BaLa2Se4 (I-42d) | HSE06 | computed band gap 2.58 eV
Mg2NbN3 (C2/c) | HSE06 | computed band gap 2.05 eV
Co2VSn (Fm-3m), spin-restricted | r2SCAN | computed band gap 0.00 eV
LuGaO3 (P63/mmc) | HSE06 | computed band gap 4.24 eV
beta-NaFeO2-type ZnGeN2 | HSE06 | computed band gap 3.30 eV [expt.: band gap = 3.4 eV (direct)]
CuGa5Te8 (P-42m) | HSE06 | computed band gap 1.04 eV
montroydite (HgO) | HSE06 | computed band gap 2.42 eV [expt.: band gap = 1.9 eV (powder)]
Ag2CuPSe4 (I-4) | DD-r2SCANH with spin-orbit coupling | computed band gap 1.15 eV
BaWN3 (P21/c) | r2SCAN | computed band gap 1.74 eV
In3WO7 (Cmcm) | HSE06 | computed band gap 0.00 eV
K3AuSe2 (R-3c) | r2SCAN+rVV10 | computed band gap 2.53 eV
RuMo7S16 (Amm2) | HSE06 | computed band gap 0.84 eV
RbLiTe (P4/nmm) | r2SCAN | computed band gap 2.86 eV
LuAsO4 (I41/amd) | DD-r2SCANH with spin-orbit coupling | computed band gap 7.58 eV
Ga15Sn8TaO32 (P1) | r2SCAN | computed band gap 1.30 eV
Cs3VSe4 (I-43m) | an optimally tuned hybrid with spin-orbit coupling | computed band gap 3.18 eV